Compound	Symmetry	Method	Remark	Result	experimental value
SrNdGaO4	Aem2, no. 39	HSE06	4f levels left out	computed minimum direct band gap 5.15 eV; computed band gap with SOC 5.13 eV	-
AgBiOTe	P4/nmm, no. 129	HSE06	-	computed minimum direct band gap 0.96 eV; computed band gap with SOC 0.37 eV; volumetric mass density 9.07 g/cc	-
Na2SiO3 (sodium metasilicate)	Pnma, no. 62	HSE06	-	computed minimum direct band gap 5.94 eV	-
KSc3O5	Pnma, no. 62	r2SCAN+rVV10	-	computed minimum direct band gap 4.15 eV	-
Ti3B4O6N4	P312, no. 149	HSE06	-	computed minimum direct band gap 1.88 eV	-
Bi3SbO8	P-1	HSE06	-	computed minimum direct band gap 2.98 eV; computed band gap with SOC 2.82 eV	-
SrZrN2	P4/nmm, no. 129	HSE06	-	computed minimum direct band gap 2.31 eV; computed band gap with SOC 2.28 eV	-
BeThN2	P21/c	HSE06	-	computed minimum direct band gap 3.45 eV; computed band gap with SOC 3.22 eV	-
AcThO2N	P-3m1, no. 164	HSE06	-	computed minimum direct band gap 3.23 eV	-
Bi2O3 (bismuth oxide)	R-3c, no. 167	HSE06	-	computed minimum direct band gap 3.69 eV; computed band gap with SOC 2.99 eV	Bi2O3 (β): band gap 2.75 eV (powder, particles about 150 nm); Bi2O3 (β, tetragonal, P-421c): band gap 2.58 eV
Ge2NbOF7	Pc, no. 7	HSE06	-	computed minimum direct band gap 4.65 eV; computed band gap with SOC 4.60 eV	-
LiC32O4N2H33	P1	r2SCAN+D4	-	computed minimum direct band gap 1.98 eV	-
NaTiVO4	Pnma, no. 62	HSE06	-	computed minimum direct band gap 2.19 eV	-
Na2Ca(O2)2	P21/c	HSE06	-	computed minimum direct band gap 4.55 eV; volumetric mass density 2.81 g/cc; energy relative to the most stable decomposition products 74 meV atom⁻¹	-
La3CuSiTe7	P63	HSE06	-	computed minimum direct band gap 1.74 eV; computed band gap with SOC 1.37 eV	-
half-Heusler HfIrSb	F-43m	HSE06	-	computed minimum direct band gap 1.77 eV; computed band gap with SOC 1.62 eV	-
Li3B13N14	Pm, no. 6	HSE06	-	computed minimum direct band gap 1.34 eV	-
CaMgCdTe3	Cc, no. 9	HSE06	-	computed minimum direct band gap 2.90 eV; computed band gap with SOC 2.69 eV	-
CuAlO2	Pna21	HSE06	-	computed minimum direct band gap 1.94 eV; volumetric mass density 4.58 g/cc; energy relative to the most stable decomposition products 154 meV atom⁻¹	CuAlO2 (rhombohedral, R-3m): density 5.104 g/cm³ (X-ray)
AgCu2AsS4	I-42m	HSE06	-	computed minimum direct band gap 1.46 eV; computed band gap with SOC 1.45 eV; volumetric mass density 4.60 g/cc; energy relative to the most stable decomposition products 0 meV atom⁻¹	-
Na2BiSbO6	Pnn2	HSE06	-	computed minimum direct band gap 2.51 eV	-
GaTaO4	I41md	HSEsol	-	computed minimum direct band gap 4.02 eV; computed band gap with SOC 4.01 eV; volumetric mass density 8.20 g/cc; energy relative to the most stable decomposition products 41 meV atom⁻¹	GaTaO4 (P2/c): band gap 4.61 eV (powder, diffuse reflectance)
RbLiNb2O4	P-3m1, no. 164	HSE06	-	computed minimum direct band gap 2.27 eV	-
WTe2S2O15	Cc, no. 9	HSE06	-	computed minimum direct band gap 2.65 eV	-
La2CoHfO6	P21/c	r2SCAN+U+rVV10	-	computed minimum direct band gap 3.49 eV; computed band gap with SOC 3.43 eV	-
Rb3NaSrCl6	R-3c	HSE06	-	computed minimum direct band gap 6.48 eV	-
La2Zr2O5S2	I4/mmm, no. 139	HSE06	-	computed minimum direct band gap 3.27 eV; computed band gap with SOC 3.20 eV	-
MgZnO2	P4/nmm	HSE06	-	computed minimum direct band gap 4.79 eV	MgZnO2 (alloy, P63mc): band gap 4.5 eV (film)
Ag3TaS4	P-43m, no. 215	HSE06	-	computed minimum direct band gap 3.38 eV; computed band gap with SOC 2.66 eV; volumetric mass density 4.51 g/cc; energy relative to the most stable decomposition products -63 meV atom⁻¹	-
RbCuZrS3	P2_1/m, no. 11	HSE06	-	computed minimum direct band gap 1.39 eV; computed band gap with SOC 1.33 eV	RbCuZrS3 (Cmcm): band gap 1.44 eV (diffuse reflectance)
CaLa2O2F4	I4/mmm, no. 139	HSE06	-	computed minimum direct band gap 6.35 eV	-
BeCr2O4	Pnma	HSE06	-	computed minimum direct band gap 4.66 eV; volumetric mass density 4.68 g/cc; energy relative to the most stable decomposition products -21 meV atom⁻¹	density 4420 kg/m³